Simulation summary

Hf3Os2IrGe3 (Ima2); DFT-r2SCAN; enthalpy of formation: -0.75 eV/atom
Ni3Se2S4 (P21/c); DFT-r2SCAN; enthalpy of formation: -0.30 eV/atom
GdAg2 (I4/mmm); r2SCAN+rVV10; bulk modulus B_0: 84 GPa
LaMn2AcO6 (R32); DFT-r2SCAN; highest magnetic moment on any atom: 3.39 μB; J_s: 0.76 T; spin polarization ratio at the Fermi energy (absolute value): 100 %; magnetic energy difference ΔE = E_other − E_FM (lowest-energy other order): 72 meV per magnetic atom
A-site-ordered perovskite NaCu3V4O12; DFT-r2SCAN; density ρ: 5.37 g cm⁻³; formation energy with respect to competing phases: 30 meV/atom; crystal binding energy relative to isolated atoms: 5.31 eV/atom; Fermi-level density of states: 0.24 per eV per atom
K3Tl7Cl10 (Cm); DFT-HSE06; computed minimum direct energy gap: 3.72 eV
NaAgI2 (I41/amd); DFT-r2SCAN; mean atomic volume: 31.1 Å³/atom
K3La(AsO4)2 (P21); DFT-r2SCAN; enthalpy of formation: -2.23 eV/atom
NaEuBO3 (C2/m); DFT-r2SCAN; density ρ: 5.36 g cm⁻³; formation energy with respect to competing phases: -14 meV/atom; crystal binding energy relative to isolated atoms: 5.71 eV/atom
WMoI2Br4 (C2/m); r2SCAN+U; enthalpy of formation: -0.62 eV/atom
Li4Ba3As4 (Immm); DFT-r2SCAN; mean atomic volume: 24.4 Å³/atom
ReMnGe3 (P-4c2); DFT-r2SCAN; mean atomic volume: 15.6 Å³/atom
ZnBe3ReN5 (P21); GW (G0W0 from r2SCAN); computed VBM–CBM gap: 2.96 eV
KSnN (P63mc); vdW-DF-cx; mean atomic volume: 20.3 Å³/atom
CsMoO2N (Pbcm); DFT-r2SCAN; mean atomic volume: 21.0 Å³/atom
NaCuMn3Se4 (Cm); DFT-r2SCAN; enthalpy of formation: -0.87 eV/atom
Mg6Ni3Ru (R32); DFT-r2SCAN; net magnetization: 0.25 μB/atom
AgBiTe2 (Fd-3m); r2SCAN+rVV10; mean atomic volume: 29.0 Å³/atom [expt.: AgBiTe2 (P-3m1): volume 29.89 Å³/atom (diffraction)]
AlHSiO4 (P2/m); DFT-PBE; modulus of elasticity in shear: 178 GPa; Young's modulus (Y): 426 GPa
NiCrF6 (P-31c); r2SCAN+U; mean atomic volume: 11.3 Å³/atom
NbVO4 (I41md); r2SCAN+rVV10; mean atomic volume: 10.9 Å³/atom
BaSi (Cmcm); DFT-r2SCAN; net magnetization: 0.00 μB/atom
Rb2O (R-3m); rev-vdW-DF2; enthalpy of formation: -1.04 eV/atom [expt.: Rb2O (Fm-3m): formation enthalpy -1.171 eV/atom (298 K, Kubaschewski thermochemical tables)]
CeAgSi2 (Cmcm); DFT-PBE; highest magnetic moment on any atom: 0.43 μB; J_s: 0.07 T; spin polarization ratio at the Fermi energy (absolute value): 41 %; magnetic energy difference ΔE = E_other − E_FM (lowest-energy other order): 0.0 meV per magnetic atom
Cs2AuO2I (Cmcm); DFT-r2SCAN; enthalpy of formation: -1.11 eV/atom
Rb2AgCl4 (P4/mmm); r2SCAN+rVV10; mean atomic volume: 32.3 Å³/atom
CsNaFe2O4 (Pma2); DFT-PBE; enthalpy of formation: -1.48 eV/atom
Tl4CdTe3 (Ibam); r2SCAN+rVV10; enthalpy of formation: -0.35 eV/atom
orthorhombic BaSi2 (Pnma); r2SCAN+rVV10; enthalpy of formation: -0.47 eV/atom [expt.: formation enthalpy -36.6 kcal/mol (298 K)]
Cs2TaSbO6 (Imma); DFT-HSE06; computed VBM–CBM gap: 3.89 eV
CaMn2O4 (Ama2); r2SCAN+rVV10; enthalpy of formation: -2.53 eV/atom
BaNiNpN3 (Cmcm); DFT-r2SCAN; modulus of elasticity in shear: 55.8 GPa; Young's modulus (Y): 144 GPa